First-principles data

Formula & Space group & Case & experiment & Theory & Computed band gap [eV] \\
\hline
CsIOF4 & Pnma & - & - & HSE06 with spin-orbit coupling & 6.49 \\
rhombohedral NaBa$_{3}$SbO$_{6}$ & R$\bar{3}$c & - & - & HSE06 & 4.69 \\
orthorhombic Ba$_{3}$CrO$_{6}$ & Cmc2$_{1}$ & - & - & HSE06 & 1.86 \\
triclinic BaP$_{8}$ & P$\bar{1}$ & - & - & HSE06 & 1.38 \\
triclinic CaSi$_{2}$B$_{2}$O$_{8}$ & P$\bar{1}$ & - & - & HSE06 & 8.03 \\
monoclinic LiPdAg$_{3}$ & C2/c & - & - & r2SCAN+rVV10 & 0.00 \\
hexagonal SrGa$_{2}$As$_{2}$ & P6$_{3}$/mmc & - & - & r2SCAN & 0.15 \\
rhombohedral CdGa$_{2}$SnO$_{6}$ & R3 & - & - & HSE06 & 3.18 \\
trigonal Cd$_{3}$Te$_{2}$S & P3m1 & - & - & DD-r2SCANH with spin-orbit coupling & 1.00 \\
Cs6SI4 & R-3c & - & - & HSE06 & 2.98 \\
AgCuHgSiS4 & I-4 & - & - & r2SCAN+rVV10 & 0.64 \\
tetragonal ordered Mg$_{0.25}$Zn$_{0.75}$Te & I$\bar{4}$2m & - & Mg0.25Zn0.75Te (alloy, F-43m): band gap = 2.4 eV (UV-vis-NIR transmittance) & r2SCANh & 2.53 \\
TlAgZn2S4 & I-42m & - & - & DD-RSH-CAM with spin-orbit coupling & 1.82 \\
cubic In$_{31}$TiN$_{32}$ & Pm$\bar{3}$m & - & - & r2SCANh & 0.00 \\
orthorhombic In$_{2}$AlN$_{3}$ & Cmc2$_{1}$ & - & - & r2SCAN & 1.36 \\
ScPt3 & Amm2 & no spin & - & r2SCAN & 0.00 \\
Ba2Zn(PO4)2 & P-3m1 & - & - & HSE06 & 6.29 \\
cubic Ca$_{6}$SnO$_{8}$ & Fm$\bar{3}$m & - & - & HSE06 & 4.91 \\
triclinic Ag$_{2}$HgGeSeS$_{3}$ & P1 & - & - & HSE06 & 1.58 \\
tetragonal Sr$_{8}$P$_{5}$F & I$\bar{4}$ & - & - & r2SCAN+rVV10 & 1.33 \\
garnet-type Co$_{3}$Al$_{2}$Si$_{3}$O$_{12}$ & - & - & - & r2SCAN+U & 3.85 \\
ZrCoBi & F-43m & - & - & r2SCAN & 1.14 \\
CdZn3Te4 & R3m & - & - & HSE06 & 1.88 \\
cubic Ca$_{6}$RuO$_{8}$ & Fm$\bar{3}$m & - & - & HSE06 & 2.07 \\
K2CuP & Cmcm & - & - & r2SCAN+rVV10 & 1.29 \\
orthorhombic Ba$_{2}$CoO$_{4}$ & Pnma & - & - & r2SCAN+U & 1.88 \\
triclinic Na$_{2}$Te$_{4}$O$_{9}$ & P$\bar{1}$ & - & - & HSE06 & 4.25 \\
orthorhombic CdBeS$_{2}$ & Pna2$_{1}$ & - & - & HSE06 & 3.60 \\
Ca3AsP2 & P-62m & - & - & DD-r2SCANH with spin-orbit coupling & 1.10 \\
orthorhombic MoIn$_{15}$As$_{16}$ & Fmm2 & - & - & HSEsol & 0.00 \\
Rb2WO4 & C2/m & - & - & HSE06 & 6.29 \\
rhombohedral B$_{2}$CS & R3m & - & - & GW (G0W0 from r2SCAN) & 2.88 \\